Simulation summary

r2SCAN run on monoclinic Nb2CuAcO7 (space group P2/m, no. 10) finished: E_f = -2.82 eV/atom
HSE06 run on tetragonal ReSnF8 (space group P4/mmm, no. 123) finished: magnetic moment = 0.00 μB/atom
r2SCAN run on hexagonal BeCo3ScB (space group P6/mmm, no. 191) finished: magnetic moment = 0.32 μB/atom
HSE06+D3 run on monoclinic palladous chloride (space group C2/m, no. 12) finished: E_f = -0.65 eV/atom; vs observed: PdCl2 (Pnnm): formation enthalpy = -189.9 kJ/mol (298 K)
DD-r2SCANH with spin-orbit coupling run on CaBe2TeO6 (space group R-3) finished: calculated band gap Eg = 7.41 eV
r2SCAN run on orthorhombic manganese diselenide (space group Pnnm, no. 58) finished: mean atomic volume = 22.3 Å^3/atom; vs observed: MnSe2 (Pa-3): volume = 22.02 Å³/atom (diffraction)
r2SCAN run on orthorhombic Al2AuAc (space group Cmcm, no. 63) finished: ρ = 8.37 g/cm³, energy relative to competing phases = 88 meV per atom, cohesion energy = 4.16 eV/atom, density of states at the Fermi level = 0.31 per eV per atom
PBE run on cubic MnK2H6 (space group Fm-3m, no. 225) finished: mean atomic volume = 15.6 Å^3/atom
r2SCAN run on tetragonal Cd2MnSr2As2O2 (space group I4/mmm, no. 139) finished: mean atomic volume = 19.4 Å^3/atom
r2SCAN run on cubic VMnO3 (space group Im-3, no. 204) finished: site magnetic moment (max.) = 4.53 Bohr magnetons, saturation magnetization = 0.82 T, absolute value of the spin polarization at EF = 100 %, FM stabilisation energy against the most favourable competing order = -17 meV per magnetic atom
r2SCAN run on monoclinic FeCu2LiO4 (space group C2/c, no. 15) finished: mean atomic volume = 9.5 Å^3/atom
r2SCAN run on La3LuGe3 (space group R3c) finished: calculated band gap Eg = 0.00 eV
r2SCAN+U run on trigonal MoVCsCl6 (space group P3m1, no. 156) finished: site magnetic moment (max.) = 2.52 Bohr magnetons, saturation magnetization = 0.24 T
HSE06 run on orthorhombic HfTl2O2F2 (space group Cmmm, no. 65) finished: calculated band gap Eg = 3.88 eV
r2SCAN run on tetragonal V4Sb2H (space group I4/mmm, no. 139) finished: E_f = -0.28 eV/atom
r2SCAN+rVV10 run on Ba3BiN (space group Pm-3m) finished: magnetic moment = 0.00 μB/atom
r2SCAN run on Ca3Pb3Ir2O12 (space group P1) finished: mean atomic volume = 13.6 Å^3/atom
PBE run on orthorhombic Na4O3 (space group Pmna, no. 53) finished: ρ = 2.27 g/cm³, cohesion energy = 3.02 eV/atom
PBE run on orthorhombic Rh2ErSi (space group Pnma, no. 62) (remark: 4f moments left out) finished: magnetic moment = 0.00 μB/atom
rev-vdW-DF2 run on triclinic thallium(I) difluorophosphate (space group P-1, no. 2) finished: calculated smallest direct bandgap minus fundamental bandgap of an isolated layer = 0.00 eV, ionisation energy of a free-standing layer = 6.92 eV, vacuum level difference across the freestanding monolayer = 0.00 eV, calculated bulk-to-monolayer band-gap widening = 0.27 eV, net magnetic moment per unit area of a freestanding monolayer = 0 μB per nm²
r2SCAN run on tetragonal InPtNb (space group P4/nmm, no. 129) finished: calculated band gap Eg = 0.00 eV
r2SCAN+U run on monoclinic ReMnNdO6 (space group P2_1, no. 4) finished: mean atomic volume = 13.3 Å^3/atom
r2SCAN+rVV10 run on La2ThSnS3 (space group Cc) finished: E_f = -1.90 eV/atom
r2SCAN run on monoclinic V3Co2O10 (space group C2/m, no. 12) finished: mean atomic volume = 9.1 Å^3/atom
PBE run on orthorhombic Pt4GdSi2 (space group Cmmm, no. 65) finished: E_f = -0.85 eV/atom
r2SCAN run on orthorhombic AlZnF5 (space group Immm, no. 71) finished: r2SCAN high-frequency relative permittivity = 2.10
r2SCAN+D4 run on VS (space group Cmcm) finished: mean atomic volume = 15.5 Å^3/atom; vs observed: VS (P63/mmc): volume = 14.21 Å³/atom (diffraction)
r2SCAN+rVV10 run on Zr2SnO2Se4 (space group P-3m1) finished: mean atomic volume = 20.9 Å^3/atom
r2SCAN run on LiLaTe2 (space group R-3m) finished: magnetic moment = 0.00 μB/atom
r2SCAN+U run on trigonal ThCoI6 (space group P-31c, no. 163) finished: mean atomic volume = 43.1 Å^3/atom
r2SCAN run on zabuyelite (dilithium carbonate) (space group C2/c, no. 15) finished: mean atomic volume = 9.6 Å^3/atom; vs observed: volume = 9.88 Å³/atom (diffraction)
r2SCAN run on tetragonal Ni5V4Sb5 (space group I-4, no. 82) finished: magnetic moment = 0.00 μB/atom